Computed values

With LDA, we obtain for palladosilicide (dipalladium silicide) (uniaxial strain ε = +0.75% along [11-20]) a volume of 13.6 A^3/atom. In the lab, unstrained Pd2Si (P-62m) shows a volume of 13.94 Å³/atom (diffraction).
With SevenNet-0 (machine-learned potential), we obtain for Ti4N3 (I4/mmm) an elastic stiffness constant C44 of 109.5 GPa, a Poisson's ratio (Voigt–Reuss–Hill average) of 0.272, a longitudinal sound speed in the polycrystalline material of 9.299 km/s, a polycrystalline transverse sound velocity of 5.208 km/s and a Debye characteristic temperature from elastic data of 778.7 K.